DFT results

Al2SiO4F2 in Pnma / r2SCAN / heat of formation: -3.43 eV/atom [experiment: formation enthalpy -3084 kJ/mol (topaz, powder, 298.15 K, oxide-melt solution calorimetry with ancillary data)]
Pd9Au2Hg2InSb2 in Amm2, no. 38 / r2SCAN / heat of formation: -0.32 eV/atom
NiRh3Pt2 in P4/mmm, no. 123 / r2SCAN / heat of formation: -0.05 eV/atom
Cd11Zn12BO23N in R3, no. 146 / B3LYP / heat of formation: -1.33 eV/atom
Sr13Bi6O4 in P4mm, no. 99 / r2SCAN / heat of formation: -1.80 eV/atom
CaFe4Si2 in P42/mnm, no. 136 / r2SCAN / heat of formation: -0.19 eV/atom
BiAs3O6 in P-1, no. 2 / HSE06 / heat of formation: -1.17 eV/atom
LiMg4RhF12 in I41md / r2SCAN / heat of formation: -3.29 eV/atom
A-type yttrium sesquioxide, no spin / r2SCAN / heat of formation: -3.82 eV/atom [experiment: Y2O3 (C): formation enthalpy -1905.3 kJ/mol, or -3.9494 eV/atom (298 K)]
K2Cr2AsS3 in R-3m, no. 166 / r2SCAN / heat of formation: -0.96 eV/atom
La5Cu3GaSi4BrF in R3m, no. 160 / r2SCAN+rVV10 / heat of formation: -1.19 eV/atom
Ti5S2 in I4/mmm / r2SCAN+rVV10 / heat of formation: -0.91 eV/atom
Hf2ZnGa3 in Cmmm, no. 65 / r2SCAN / heat of formation: -0.45 eV/atom
Li2Hf3N4 in R-3m, no. 166 / PBEsol / heat of formation: -1.53 eV/atom
Ir2PbSn3Ge2 in P21/c, no. 14 / r2SCAN / heat of formation: -0.11 eV/atom
Ca3Mg2Se5 in I-4 / r2SCAN+rVV10 / heat of formation: -1.96 eV/atom